DFT results

When CaGa₂Te₄ in I422, No. 97 is calculated with r2SCAN and r2SCAN+rVV10, the static permittivity is 16.6.
When FeAl3 in P42/mnm is calculated with r2SCAN meta-GGA, the static permittivity is 40.3.
We ran r2SCAN meta-GGA on ZnCrO4 in Cmcm and found that its static permittivity is 10.1.
When hexagonal barium aluminate in P6₃, No. 173 is calculated with r2SCAN meta-GGA, the static permittivity is 10.8.
When CuFeS₂ (copper iron sulfide) in I-42d, No. 122 is calculated with r2SCAN and HSE06, the static permittivity is 13.1.
We ran r2SCAN+rVV10 and PBEsol+U on NiGa2S4 in P-3m1 and found that its static permittivity is 9.2.
We ran r2SCAN meta-GGA on Ca₂HfZrO₆ in P2₁/c, No. 14 and found that its static permittivity is 32.8.
When RuP₃O₉ in P-1, No. 2 is calculated with r2SCAN and HSE06, the static permittivity is 4.8.
We ran r2SCAN meta-GGA on Ba₂Si₅N₈ in Pmn2₁, No. 31 and found that its static permittivity is 11.5.
We ran r2SCAN meta-GGA on CuScSeS in C2/m, No. 12 and found that its static permittivity is 17.0.
When α-VO(SO4) in P4/n is calculated with r2SCAN+U+rVV10 and HSE06, the static permittivity is 6.9.
When SrTeSe2 in Pmn21 is calculated with r2SCAN and r2SCAN+rVV10, the static permittivity is 18.0.
When CuSeO₄ (copper selenate) in Pnma, No. 62 is calculated with r2SCAN and HSE06, the static permittivity is 7.4.
When HgCd₃Se₄ in P-43m, No. 215 is calculated with r2SCAN and r2SCAN+rVV10, the static permittivity is 13.1.
We ran r2SCAN meta-GGA on gamma-potassium carbonate and found that its static permittivity is 6.2. Measurements on it find a static permittivity of 4.96 (291 K, dielectric measurement at 200 kHz).
When Er2HfS5 in Pnma is calculated with r2SCAN meta-GGA, the static permittivity is 18.0.
When Hf₂Se₃S₃ in Pm, No. 6 is calculated with r2SCAN and r2SCAN+rVV10, the static permittivity is 10.7.
When Sr2Cu2US5 in C2/m is calculated with r2SCAN and HSE06, the static permittivity is 14.2.
We ran r2SCAN meta-GGA on DyWO₄Cl in C2/m, No. 12 and found that its static permittivity is 8.5.
We ran r2SCAN and r2SCAN+rVV10 on Ag₄ZrSe₄ in I-42m, No. 121 and found that its static permittivity is 8.6.
When Cs₂CoI₄ in Pnma, No. 62 is calculated with r2SCAN+U+rVV10 and HSE06, the static permittivity is 7.7.
We ran r2SCAN+U and HSE06 on yttrium iron garnet (YIG) and found that its static permittivity is 15.9. As measured, Y3Fe5O12 (Ia-3d) has a static permittivity of 15.7 (garnet).
We ran r2SCAN+U+rVV10 and HSE06 on CsTiBr₃ in C2/m, No. 12 and found that its static permittivity is 6.6.
We ran r2SCAN+U and HSE06 on perovskite holmium chromite and found that its static permittivity is 15.5.
When NaFeAs (sodium iron arsenide) in P4/nmm, No. 129 is calculated with r2SCAN and PBEsol+U, the static permittivity is 26.3.
We ran r2SCAN and r2SCAN+rVV10 on RbCu₂TaTe₄ in Ama2, No. 40 and found that its static permittivity is 9.6.
When InAlCrF₆ in C2, No. 5 is calculated with r2SCAN+U and HSE06, the static permittivity is 10.8.
When Ba₂CrO₃F in P4/nmm, No. 129 is calculated with r2SCAN+U and HSE06, the static permittivity is 13.7.
When BaAgAuSiTe₄ in C2, No. 5 is calculated with r2SCAN and r2SCAN+rVV10, the static permittivity is 16.9.
When monoclinic silver(II) oxide is calculated with r2SCAN meta-GGA, the static permittivity is 23.7.
When Mg₅Te₄S in I-4m2, No. 119 is calculated with r2SCAN and r2SCAN+rVV10, the static permittivity is 7.2.
When In3AsSe3 in Pmn21 is calculated with r2SCAN and r2SCAN+rVV10, the static permittivity is 12.4.